tin sulfide SnS₂, two-dimensional structure, +0.8% uniaxial strain along the shortest lattice vector
functional: GGA-PBEsol
calculated bandgap: 1.48 eV

C14 Be2Fe (space group P63/mmc)
functional: GGA-PBEsol
cell volume per atom: 8.3 A^3/atom
lab value: volume = 8.84 Å³/atom (diffraction)

ordered MgSn₀.₂₅Ge₀.₂₅Si₀.₅N₂ (space group No. 1), +1.5% axial strain in the [100] direction
functional: GGA-PBE
maximum first-shell Sn–neighbour separation r_max: 2.087 Å
average transverse strain: -0.324 %

Nb2WMoO8 (space group C2/m)
functional: RPBE
magnetization M: 0.07 Bohr magnetons per atom

Ba₃Ga₃Si₂NbO₁₄ (space group No. 150), sheared by +5.4% between the [1-100] and [0001] axes
functional: GGA-PBEsol
total energy per atom referenced to zero strain: 7.039 meV/atom
τ: 2.906 GPa

ordered AlP₀.₆As₀.₄ (space group No. 119), biaxially strained by -2.25% in the (110) plane
functional: r²SCAN
total energy per atom referenced to zero strain: 9.294 meV/atom
mean in-plane stress (negative in compression): -3.162 GPa

chalcopyrite CuAlSe₂ (space group No. 122)
functional: PBE+D2
remark: doubtful: it includes the strain energy of another functional's geometry
heat of formation: -0.60 eV/atom

Ag3Ga5 (space group Amm2)
functional: PET-OMat-S (machine-learned potential)
bulk modulus B_0: 56 GPa

calcium cadmium fluoride CaCdF₄ (space group No. 123), (100) plane strained biaxially by +1.6%, remaining dimensions unchanged
functional: GW (G0W0 from PBEsol)
calculated bandgap: 6.79 eV

rubidium potassium selenide RbKSe₃ (space group No. 36)
functional: r²SCAN
heat of formation: -0.96 eV/atom

cobalt manganese oxide Co₂MnO₅ (space group No. 15)
functional: r²SCAN
magnetization M: 0.00 Bohr magnetons per atom

intermetallic PrV₄In₄Al₄ (space group No. 139)
functional: GGA-PBE
unit-cell edge length a: 9.601 Å
lattice parameter c: 5.453 Å

ordered GaTe₀.₂₅Se₀.₅S₀.₂₅ (space group No. 8), (001) plane strained biaxially by +2.4%, remaining dimensions unchanged
functional: rev-vdW-DF2
CBM effective mass: 0.19 mₑ

lead zinc sulfide PbZn₃S₄ (space group No. 160)
functional: PET-OMAD-S (machine-learned potential)
heat of formation: -0.65 eV/atom

indium gallium antimonide In₅GaSb₆ (space group No. 6), +2.4% strain along [010], no Poisson relaxation
functional: PET-OMAD-S (machine-learned potential)
total energy per atom referenced to zero strain: 4.405 meV/atom
σ_uniaxial (tensile > 0): 1.757 GPa

ordered Hf₀.₂₅Zr₀.₇₅N (space group No. 12), +1.6% axial strain in the [010] direction
functional: LAK
density of states N(E) averaged over approximately E_F ± 0.2 eV: 0.307 states/eV per atom

In2Al3As4Sb (space group R3m)
functional: MACE-MPA-0 (machine-learned potential)
cell volume per atom: 26.9 A^3/atom

ordered Sc₀.₅Ga₀.₅N (space group No. 166), constrained to the ScInN₂ lattice
functional: PET-OMAD-S (machine-learned potential)
c11: 251.9 GPa
c12: 68.91 GPa
c13: 11.57 GPa
c33: 287.6 GPa
c44: 21.01 GPa

MoRu (space group P-6m2), -3.6% biaxial strain in the (0001) plane, other dimensions held
functional: DFT-LDA
calculated bandgap: 0.00 eV
lab value: unstrained Mo0.5Ru0.5 (alloy): band gap = 0 eV (a metal, no gap)

intermetallic Ni₂ZnGa (space group No. 25)
functional: GGA-PBE
maximum first-shell Ga–neighbour separation r_max: 2.988 Å

Zr4TaC5 (space group I4/mmm), -1.6% uniaxial strain along [100]
functional: SevenNet-0 (machine-learned potential)
total energy per atom referenced to zero strain: 3.438 meV/atom
σ_uniaxial (tensile > 0): -5.396 GPa

TaVN2 (space group P-6m2)
functional: vdW-DF-cx
remark: doubtful
density of states N(E) averaged over approximately E_F ± 0.2 eV: 0.083 states/eV per atom

copper tantalum selenide Cu₃TaSe₄ (space group No. 215)
functional: GGA-PBEsol
mass density: 6.493 g/cm³
avg. NN distance r_NN: 2.434 Å
unit-cell edge length a: 5.602 Å
average distance from the Se site to its 4 nearest neighbors: 2.435 Å
lab value: a = 5.654 Å (powder)

CdF2, sheet
functional: PBE0@PBE
calculated direct gap E_g,dir: 6.704 eV